First-principles data

Measurements on the (110) surface of CdTe (F-43m) find an ionisation energy of 5.8 eV ((110) face). At the DFT-PBEsol level, the (110) facet of cadmium telluride (film thickness 16.1 Å) shows a valence band maximum below the vacuum level of 5.24 eV.
According to DFT-PBEsol, Va_Ta[0] (12-fold site) in V₃Ta₃B₄ (P2/m) (30-atom host supercell) has a density of states within about 0.4 eV of the Fermi energy of 0.455 states/eV per atom.